Simulation summary

When rhombohedral BiFeO3 (R3c) (+1.2% biaxial strain in the (0001) plane) is calculated with GGA-PBEsol, the atomic volume is 12.3 Å^3/atom. In experiments on unstrained BiFeO3 (R3c), the volume is 12.36 Å³/atom (296 K, diffraction).
We ran GGA-PBEsol on LiLaIn6 (P4/mmm) (+2% uniaxial strain along [110]) (remark: doubtful: the k-mesh, or the interpolation on it, may be too coarse) and found that its lattice parameter a is 4.675 Å, its lattice parameter c is 8.915 Å, its mass density is 7.116 g cm⁻³, its nearest-neighbor distance averaged over all atoms is 3.152 Å, its min. La–1NN distance is 3.259 Å and its average Poisson strain is -0.716 %.
We ran r²SCAN on BaAl2HfO6 (P4/mmm) and found that its atomic volume is 10.4 Å^3/atom.
We ran HSE06@PBE on cubic CsPbBr3 (Pm-3m) (+1.2% axial strain in the [110] direction) and found that its theoretical E_g is 2.36 eV.
We ran HSE03 on WSTe (P-3m1) and found that its theoretical E_g is 0.50 eV.
We ran DFT-LDA on PrOCl (P4/nmm) (-1.5% biaxial strain in the (001) plane) and found that its theoretical E_g is 0.00 eV.
We ran MACE-MPA-0 (machine-learned potential) on Sn2HfRuO6 (P4/mmm) and found that its formation energy from the elements is -1.79 eV atom⁻¹.
We ran DFT-LDA on NbSn2S6 (P-3m1) (at p = 6 GPa) and found that its lowest zone-center optical phonon frequency (negative if imaginary) is 48.84 cm^-1.
When ordered LiTa0.5Nb0.5O3 (R-3) (+1.5% axial strain in the [1-100] direction) is calculated with GGA-PBE, the lattice parameter a is 5.267 Å, the lattice parameter c is 13.79 Å, the mass density is 5.820 g cm⁻³, the nearest-neighbor distance averaged over all atoms is 2.000 Å, the min. O–1NN distance is 1.991 Å and the d_max from O to its first coordination shell is 2.040 Å.
We ran r²SCAN on Hf2ZrO6 (P-3m1) (at 10 GPa) and found that its atomic volume is 10.4 Å^3/atom.
When HfZrSe4 (I-4m2) is calculated with r²SCAN, the elastic modulus C33 is 39.25 GPa, the elastic modulus C44 is 21.77 GPa, the Poisson's ratio (Voigt–Reuss–Hill average) is 0.231, the aggregate compressional wave velocity V_P is 3.812 km s⁻¹, the shear sound speed (polycrystalline) is 2.256 km s⁻¹ and the elastic Debye temperature θ_D is 248.6 K.
We ran GGA-PBE on ordered Sn0.5Si0.5O2 (P-421m) (remark: doubtful: it includes the strain energy of another functional's geometry) and found that its formation energy from the elements is -2.01 eV atom⁻¹.
When Ge3SSeTe (Imm2) is calculated with revPBE, the atomic volume is 25.5 Å^3/atom.
We ran GGA-PBE on ordered Sn0.5Ge0.5O2 (Cmmm) (-1.5% axial strain in the [010] direction) (remark: doubtful) and found that its ε(0) is 14.1.
When HgZn2Se3 (Immm) is calculated with revPBE, the DOS within ~0.2 eV of E_F is 0.354 states/eV per atom.
When ScGaAl2O6 (R3) is calculated with GGA-PBE, the electron effective mass is 0.43 m_0.
We ran GGA-PBEsol on rock-salt NbC (Fm-3m) and found that its lattice parameter a is 4.448 Å, its mass density is 7.918 g cm⁻³, its nearest-neighbor distance averaged over all atoms is 2.224 Å and its shortest interatomic distance involving Nb is 2.224 Å. In the lab, it shows a = 4.471 Å (before irradiation) and a density of 7.82 g/cm³ (cubic, 298 K).
When ordered Zr0.5Ti0.5Ge0.5Si0.5O4 (I-4m2) (at p = 10 GPa) is calculated with PW91, the theoretical direct band gap is 1.510 eV.
We ran EAM (force field) on AuCu2 (P-3m1) (-1% axial strain in the [0001] direction) and found that its lowest zone-center optical phonon frequency (negative if imaginary) is 82.01 cm^-1.
When Fe3Co2 (C2/m) (+2% biaxial strain in the (010) plane, other dimensions held) is calculated with GGA-PBE, the theoretical E_g is 0.00 eV.
We ran PET-OMAD-S+D3(BJ) (machine-learned potential) on Ba2ZrPbO6 (P4/mmm) and found that its atomic volume is 14.9 Å^3/atom.
When CuBe4P3 (P-6m2) (at p = 1 GPa) is calculated with r²SCAN, the lattice parameter a is 3.901 Å, the lattice parameter c is 7.703 Å, the mass density is 3.149 g cm⁻³ and the nearest-neighbor distance averaged over all atoms is 2.272 Å.
When ordered In0.25Al0.75 (P-6m2) (keeping the CdAl3 lattice) is calculated with PET-MAD-S 1.6 (machine-learned potential), the lowest zone-center optical phonon frequency (negative if imaginary) is 28.42 cm^-1.
We ran PBE+D3(BJ) on V3S4Se2 (P-3m1) (+1.5% uniaxial deformation along [11-20], cell otherwise fixed) and found that its nearest-neighbor distance averaged over all atoms is 2.368 Å, its min. V–1NN distance is 2.327 Å and its d_max from V to its first coordination shell is 2.485 Å.
We ran PET-MAD-S 1.6+D3(BJ) (machine-learned potential) on Al5N4As (I-4) and found that its G_VRH is 100.7 GPa, its VRH Young's modulus is 252.3 GPa, its elastic modulus C11 is 278.0 GPa, its elastic modulus C12 is 98.78 GPa, its elastic modulus C13 is 130.7 GPa and its elastic modulus C33 is 256.2 GPa.
When LiAlPBr (R3m) is calculated with DFT-LDA, the formation energy from the elements is -0.31 eV atom⁻¹.
We ran LAK on ordered Zr0.75Ti0.25N (R-3m) and found that its DOS within ~0.2 eV of E_F is 0.320 states/eV per atom.
When a two-dimensional crystal of ReSTe is calculated with rev-vdW-DF2 (remark: doubtful), the electron work function is 4.82 eV.
When CsLiClBr (R3m) (at 1 GPa) is calculated with GGA-PBE, the atomic volume is 29.4 Å^3/atom.
When Sn3PtSe8 (C2/m) (+0.5% (001) biaxial strain) is calculated with HSE06@PBE, the theoretical E_g is 0.91 eV.
When GeSi5N8 (Pm) (+0.8% uniaxial strain along [100]) is calculated with GGA-PBE, the lattice parameter a is 7.779 Å, the lattice parameter b is 2.952 Å, the lattice parameter c is 7.737 Å, the mass density is 3.511 g cm⁻³, the nearest-neighbor distance averaged over all atoms is 1.751 Å and the min. Si–1NN distance is 1.725 Å.
We ran RPBE on LaScHf2O7 (C2) and found that its theoretical direct band gap is 4.670 eV.